Calculated properties

We ran PBEsol on orthorhombic AlFePtRh (Pmmm) (external pressure of 1.5 GPa) and found that its total magnetic moment per atom is 0.9 Bohr magnetons per atom.

When tetragonal EuFe4Si2 (P4_2/mnm) is calculated with PBE+U, the total magnetic moment per atom is 0.3 Bohr magnetons per atom.

When filled skutterudite Fe4LaSb12 (biaxially strained by +2.25% in the (111) plane) is calculated with TPSS, the total magnetic moment per atom is 0.1 Bohr magnetons per atom.

We ran PBE on orthorhombic Mn2P4Sr (Fddd) and found that its total magnetic moment per atom is 0.0 Bohr magnetons per atom.

Measurements on Fe0.5Ni0.5 (alloy, Fm-3m) find a saturation moment per atom of 1.56 μB (single crystal, 300 K, disordered, volume magnetization). We ran r2SCAN on monoclinic FeNi (C2/m) and found that its total magnetic moment per atom is 1.7 Bohr magnetons per atom.

When orthorhombic F6FeRbZn (Imma) is calculated with r2SCAN, the total magnetic moment per atom is 0.0 Bohr magnetons per atom.

We ran PBE+U on rhombohedral Li2NiO8Ti3 (R3) and found that its total magnetic moment per atom is 0.0 Bohr magnetons per atom.

We ran PBE on monoclinic GeRe7Si13V (Cm) and found that its total magnetic moment per atom is 0.0 Bohr magnetons per atom.

When monoclinic LaMnO3Rb (C2/m) is calculated with r2SCAN, the total magnetic moment per atom is 0.0 Bohr magnetons per atom.

When Fe4CoPdNi2 (Amm2) (+1.5% biaxial strain in the (001) plane) is calculated with PBEsol, the total magnetic moment per atom is 1.7 Bohr magnetons per atom.

When tetragonal O6OsSr2Zr (P4/mmm) is calculated with PBE, the total magnetic moment per atom is 0.0 Bohr magnetons per atom.

We ran PW91 on trigonal Ag3Co2Cu11 (P3m1) and found that its total magnetic moment per atom is 0.2 Bohr magnetons per atom.

When LaMn2Li3 (P6/mmm) (+1.2% uniaxial strain along [1-100]) is calculated with PW91, the total magnetic moment per atom is 0.0 Bohr magnetons per atom.

We ran PBEsol on tetragonal Co3Fe4Pt (P4/mmm) (lattice fixed to that of Fe4Co3Ni) and found that its total magnetic moment per atom is 2.1 Bohr magnetons per atom.

When tetragonal Ag2MnO5Si (P4/nmm) is calculated with r2SCAN, the total magnetic moment per atom is 0.3 Bohr magnetons per atom.

In the lab, Mn3O4 (I41/amd) shows a saturation moment per atom of 0.2643 μB (spinel, single crystal, magnetometry). When hausmannite (Mn3O4) is calculated with PBEsol (remark: not the ground state), the total magnetic moment per atom is 1.8 Bohr magnetons per atom.

We ran r2SCAN on monoclinic BaF7FeNi (C2) and found that its total magnetic moment per atom is 0.0 Bohr magnetons per atom.

When tetragonal AlFeLa2O6 (P4/mmm) is calculated with LDA, the total magnetic moment per atom is 0.4 Bohr magnetons per atom.

When cubic Co7Ge6Nb4 (Im-3m) (lattice fixed to that of Zr4Co7Ge6) is calculated with PBEsol, the total magnetic moment per atom is 0.3 Bohr magnetons per atom.

When trigonal AsNPbV (P3m1) is calculated with LDA, the total magnetic moment per atom is 0.2 Bohr magnetons per atom.

When FeO4P-II (alternating spin-up and spin-down (001) planes) is calculated with rSCAN, the total magnetic moment per atom is 0.0 Bohr magnetons per atom.

When CrNi3 (R-3m) is calculated with r2SCAN (remark: doubtful), the total magnetic moment per atom is 0.5 Bohr magnetons per atom.

We ran LDA on tetragonal HfN2V (P4/mmm) (-1.2% uniaxial deformation along [100]) (remark: not the ground state) and found that its total magnetic moment per atom is 0.1 Bohr magnetons per atom.

When cubic Eu3Ga2Ni6 (Im-3m) is calculated with PBE+U, the total magnetic moment per atom is 2.0 Bohr magnetons per atom.